Simulation summary

We ran r2SCAN meta-GGA on ScAlO$_3$ (R3m, no. 160) (temperature: 300, grain: 20) and found that its κ$_L$ along c at 300 K (r2SCAN-BTE) is 18.62 W/mK.
We ran r2SCAN meta-GGA on YNiH3 (Cmcm) and found that its E$_f$ is -0.57 eV per atom.
When ReOsB$_4$ (Pmma, no. 51) is calculated with r2SCAN meta-GGA, the net spin moment is 0.00 Bohr magnetons per atom.
We ran r2SCAN+rVV10 on Sr$_4$Bi$_2$Te (I$\bar{4}$2d, no. 122) and found that its V/N is 36.3 Å³ per atom.
When a (110) slab of chalcopyrite InGaP$_2$ is calculated with r2SCAN+rVV10, the specific surface energy is 0.93 J/m².
When AgCuIn2S4 (Pc) is calculated with r2SCAN meta-GGA, the net spin moment is 0.00 Bohr magnetons per atom.
We ran r2SCAN+U on MgVO$_2$ (R$\bar{3}$m, no. 166) (temperature: 300) and found that its Γ$_{4ph}$/Γ$_{total}$ of heat-carrying phonons at 300 K (r2SCAN+U, BTE) is 7.9 % and its phonon mean free path at 50% cumulative lattice thermal conductivity at 300 K (BTE, r2SCAN+U) is 37.4 nm.
We ran r2SCAN meta-GGA on GeB$_2$O$_5$ (C2, no. 5) and found that its E$_f$ is -2.19 eV per atom.
When MgCo2MnO6 (R3) is calculated with r2SCAN+U, the energy by which FM order is favored over the best competing order is -8 meV per magnetic atom.
We ran perturbation theory (r2SCAN) on BiCuOSe (P4/nmm, no. 129) (temperature: 600, bands: hse06, carriers: holes, doping: 19) and found that its ε$_{inf}$ specified in the AMSET settings is 12.6.
When the (100) surface of LiPd2Ga (I4/mmm) is calculated with r2SCAN meta-GGA, the specific surface energy is 1.28 J/m².
When NdNi2Si2 (I4/mmm) is calculated with DFT (PBEsol), the V/N is 15.3 Å³ per atom. In the lab, it shows a volume of 15.53 Å³/atom (diffraction).